[hybrid DFT (HSE06)] Co2NiSn in P4/mmm (remark: doubtful: it relaxed to a cell whose proportions differ from the given one's by over 8%): elastic stiffness constant C13 = 76.10 GPa, elastic stiffness constant C33 = 238.0 GPa, elastic stiffness constant C44 = 29.47 GPa, maximum atom-resolved spin moment = 1.979 μ_B, polycrystalline Poisson's ratio ν (Hill average) = 0.374, polycrystalline longitudinal sound velocity = 4.545 km s⁻¹
[optB88-vdW] PdPtNi2Si4 in P1: computed E_gap = 0.0 eV
[hybrid DFT (HSE06)] ordered InP0.6Sb0.4 in Imm2, +3% biaxial strain in the (001) plane: computed smallest direct gap = 0.304 eV
[DFT (r2SCAN)] SmIr3B in Pm-3m (remark: doubtful: it includes the strain energy of another functional's geometry): E_f = -0.5 eV atom⁻¹
[DFT (PBEsol)] Cu4Co8Sn3Si in R-3m, at 2 GPa: computed E_gap = 0.0 eV
[PET-OMat-S (machine-learned potential)] Ta7Ru in I4/mmm: incompressibility = 203 GPa
[vdW-DF2] ordered Al0.8In0.2P0.4Sb0.6 in Imm2, +1.5% uniaxial strain along [001]: E_strained − E_unstrained = 1.142 meV per atom, tension-positive uniaxial stress = 0.861 GPa
[PET-OMat-S (machine-learned potential)] C15 NbCo2 in Fd-3m, -3% uniaxial strain along [001]: V/N = 13 Å3/atom [expt.: unstrained NbCo2 (Fd-3m): volume = 12.95 Å³/atom (diffraction)]
[SevenNet-l3i5 (machine-learned potential)] InB4N5 in I-4: incompressibility = 256 GPa
[DFT (r2SCAN)] CoAl6Ge2 in P-6: E_f = 0.0 eV atom⁻¹
[r2SCAN+rVV10] Ti3FeTe6 in R-3: E_f = -0.6 eV atom⁻¹
[DFT (r2SCAN)] Sb4N6O in Pnnm: V/N = 21 Å3/atom
[vdW-DF3-opt2] CsGeO6Cl in P312: average electron effective mass = 0.69 m_0
[DFT (PBEsol)] Ag3CuS2 in I4_1/a, +1.6% biaxial strain in the (001) plane: strong-absorption onset (α = 10 μm⁻¹) = 1.722 eV, reflectance (589 nm) = 41.17 %, optical constant n at 589 nm = 4.173, optical constant n at 193 nm = 1.719, extinction coefficient k at 193 nm = 1.729
[PET-OMat-S (machine-learned potential)] palmierite-type Ba3V2O8, -2% biaxial strain in the (0001) plane: E_strained − E_unstrained = 4.706 meV per atom, mean in-plane stress (negative in compression) = -2.306 GPa
[hybrid DFT (HSE06)] Zn3SnHg2S6 in P1, -3.6% uniaxial strain along [100]: unit-cell edge length a = 6.484 angstrom, b-axis lattice constant = 7.093 angstrom, cell length c = 7.091 angstrom, density = 5.329 g/cc, average nearest-neighbor distance = 2.406 angstrom, shortest Sn nearest-neighbour distance = 2.740 angstrom